Calculations on Cs₆SI₄ (R3̄c) with r2SCAN+rVV10 yield a number of 5p electrons per cesium atom in filled states of 6.0, a centre of gravity of the occupied Cs 5p states with respect to the top of the valence band of -8.62 eV, a number of 3p electrons per sulfur atom in filled states of 5.5, a centre of gravity of the occupied S 3p states with respect to the top of the valence band of -0.07 eV, a number of 5p electrons per iodine atom in filled states of 5.7 and a centre of gravity of the occupied I 5p states with respect to the top of the valence band of -2.33 eV. With r2SCAN+rVV10, we obtain for HgGeSe (C2/m) a first-neighbor distance r(Ge–Se) of 2.53 Å and a Hg–Hg nearest-neighbor distance of 2.85 Å. As measured, ZnErCsTe3 (Cmcm) has a volume of 35.01 Å³/atom (153 K, diffraction). With r2SCAN+rVV10, we obtain for ZnErCsTe₃ (Cmcm) a V/N of 35.0 Å³/atom. Calculations on K2LiPuCl6 (P21/c) with r2SCAN+U yield a principal component of the electric field gradient at the potassium site of -0.70 ×10²¹ V/m², an asymmetry parameter η of the K EFG tensor of 0.23, a K NQCC (absolute value) of 1.03 MHz, a position of the highest-frequency peak in the potassium NQR spectrum of 0.517 MHz, a principal component of the electric field gradient at the lithium site of -0.028 ×10²¹ V/m² and an asymmetry parameter η of the Li EFG tensor of 0.49. With r2SCAN+rVV10, we obtain for C5H4NI (Fdd2) an energy separation ΔE to the next valence band of 0.00 eV. Calculations on TaYS₄ (C2/c) with r2SCAN+rVV10 yield a calculated smallest direct gap including spin–orbit coupling (SOC) of 1.81 eV. With r2SCAN meta-GGA, we obtain for Pt₂PdB (Pnma) an interband part of Im ε(ω) at a photon energy of 3 eV of 13 and an interband part of Im ε(ω) at a photon energy of 5 eV of 6.9. With r2SCAN meta-GGA, we obtain for Ni₄TmAs₂ (P4₂/mnm) an elastic shear modulus of 69.2 GPa, a Young modulus of 182 GPa, a transverse contraction ratio of 0.32, a density of 9.65 g/cm^3, a bulk modulus under hydrostatic loading of 165 GPa and a universal anisotropy factor A_U of 0.21. Calculations on V₂OF₅ (Pc) with r2SCAN+U yield an average net Bader charge per V atom of 2.24 e, an average net Bader charge per O atom of -0.90 e and an average net Bader charge per F atom of -0.71 e. With r2SCAN+rVV10, we obtain for La₃As₂Se (Immm) a calculated energy gap of 0.00 eV. Calculations on Ni₂HfLa (P4/mmm) with r2SCAN meta-GGA yield a ħω_p of 4.99 eV, a Fermi velocity v_F (rms) of 4.59 ×10⁵ m/s, a figure of merit ρ_0λ of 9.71 ×10⁻¹⁶ Ω m², a minimum plasma frequency of 3.90 eV, a maximum plasma frequency of 5.45 eV and a ρ × λ (best axis) of 8.32 ×10⁻¹⁶ Ω m². Calculations on Mg2RhGe2 (C2/m) with r2SCAN meta-GGA yield a λ_dip (reflectance) of 520 nm and a reflectance at the dip of 46 %. With r2SCAN meta-GGA, we obtain for RuCsP₂O₇ (C2) a magnetisation μ_0M of 0.061 T. With r2SCAN+rVV10, we obtain for Y6Sn2BiTe3 (C2/m) an Y 4d projected DOS at the Fermi level (states/eV per Y atom) of 0.31, a Sn 5s projected DOS at the Fermi level (states/eV per Sn atom) of 0.001, a Sn 5p projected DOS at the Fermi level (states/eV per Sn atom) of 0.090, a Bi 6s projected DOS at the Fermi level (states/eV per Bi atom) of 0.001, a Bi 6p projected DOS at the Fermi level (states/eV per Bi atom) of 0.061 and a Te 5s projected DOS at the Fermi level (states/eV per Te atom) of 0.002. With r2SCAN meta-GGA, we obtain for SnAu₂La₂ (Immm) an ε_1 at 633 nm of -4.8 and an ε″(633 nm) of 14. With r2SCAN meta-GGA, we obtain for GaZnMgCa (F4̄3m) an interband part of Im ε(ω) at a photon energy of 0.5 eV of 9.5, an interband part of Im ε(ω) at a photon energy of 0.75 eV of 31, an interband part of Im ε(ω) at a photon energy of 1 eV of 45, an interband part of Im ε(ω) at a photon energy of 1.25 eV of 58, an interband part of Im ε(ω) at a photon energy of 1.5 eV of 40 and an interband part of Im ε(ω) at a photon energy of 2 eV of 16. With r2SCAN+U, we obtain for CrCeCsO₄ (Imma) an effective density of states in the valence band at 300 K of 1.6e+20 cm^-3, an energy separation to the next valence band of the same spin of 0.03 eV and an energy separation between the spin-up and spin-down valence-band maxima of 1.01 eV. Calculations on NiFeY (Imma) with r2SCAN meta-GGA yield a V/N of 16.1 Å³/atom. With r2SCAN shifted to the HSE06 gap, we obtain for TiBaTeO₆ (P312) an ordinary-ray index of refraction at a wavelength of 589 nm of 1.97 and a n (E ∥ c, λ = 589 nm) of 1.88. Calculations on Cs₃B₃O₄(OH)₄·2H₂O (Cmc2₁) with r2SCAN meta-GGA yield an electron effective mass along a of 0.51 m0, a m_e*[001] of 0.55 m0 and an electron effective mass along the b axis of 0.55 m0. Calculations on Hf₃O₃N₂ (Cm) with r2SCAN meta-GGA yield a hole effective mass along the b axis of 0.69 m0 and a hole mass along an axis tilted 18° from [101̄] of 1.7 m0. With r2SCAN+U, we obtain for PuKF₆ (P3̄1c) a magnetisation μ_0M of 0.22 T. Calculations on Al₂ZnIr₂NiHf₃ (Amm2) with r2SCAN meta-GGA yield a C44 of 76.3 GPa, a C55 of 109 GPa and a C66 of 108 GPa. Calculations on ordered TiFe₂Ga₀.₅Al₀.₅ (P4/mmm) with r2SCAN meta-GGA yield a (ρλ)_max (worst transport axis) of 37.1 ×10⁻¹⁶ Ω m² and a degree of spin polarization of the current of 21 %. With r2SCAN meta-GGA, we obtain for CdCu₂Nd₂ (Cmmm) a Bader volume averaged over Nd sites of 22.1 Å^3, a Bader volume averaged over Cu sites of 19.7 Å^3 and a Bader volume averaged over Cd sites of 31.0 Å^3. With r2SCAN meta-GGA, we obtain for Mg₃S₂O₁₀H₂ (P4₃2₁2) an energy separation ΔE to the next valence band of 0.00 eV. With r2SCAN+rVV10, we obtain for C₂₈H₂₀N₆ (P1̄) a formation enthalpy of 0.10 eV atom⁻¹. With r2SCAN shifted to the HSE06 gap, we obtain for PaPb₂K₃O₆ (P3̄m1) a zero-frequency electronic refractive index of 2.01, an electronic contribution to the dielectric constant of 4.04, a real refractive index (589 nm) of 2.09, a long-wavelength Δn of 0.038, a birefringence value (Δn) at λ = 589 nm of 0.058 and a V-number of 17. Calculations on Ta2Te3Se (P-6m2) with r2SCAN+rVV10 (remark: metallic, and in good metals electrons carry most of the heat) yield a K/G of 1.56, a longitudinal elastic wave velocity (v_l) of 2.90 km/s, a sound velocity v_T (shear mode) of 1.70 km/s, a v_m of 1.89 km/s, a T_Debye of 189 K and a theoretical minimum κ_L of 0.40 W/(m·K). Calculations on PtAgIO₆ (P3̄1c) with r2SCAN meta-GGA yield a ΔE_hull of 8 meV per atom, a cohesive energy of the solid of 3.36 eV atom⁻¹, a density of 7.28 g/cm^3 and a SOC-corrected formation energy of -0.381 eV atom⁻¹. With r2SCAN meta-GGA, we obtain for GaZn₂PdLa (Imm2) a number of 5d electrons per lanthanum atom in filled states of 2.3, a DOS-weighted average of E − E_F over occupied La 5d states of -2.22 eV, a number of 4f electrons per lanthanum atom in filled states of 0.2, a DOS-weighted average of E − E_F over occupied La 4f states of -1.71 eV, a number of 4d electrons per palladium atom in filled states of 9.4 and a DOS-weighted average of E − E_F over occupied Pd 4d states of -3.16 eV. Calculations on SnCuRuNb (F4̄3m) with r2SCAN meta-GGA (remark: elastically unstable) yield a C11 of 190 GPa, a C12 of 196 GPa and a C44 of 70.3 GPa.